Simulation summary

When Mg2Sn (Fm-3m) is measured, the volume is 25.80 Å³/atom (diffraction). Calculations on antifluorite Mg2Sn in #225 with PBE+rVV10L yield an average volume per atom of 26 Å³ per atom.
With PBEsol, we obtain for Co9 Nb1 Ta1 Ti1 in #99 a heat of formation of -0.3 eV atom⁻¹.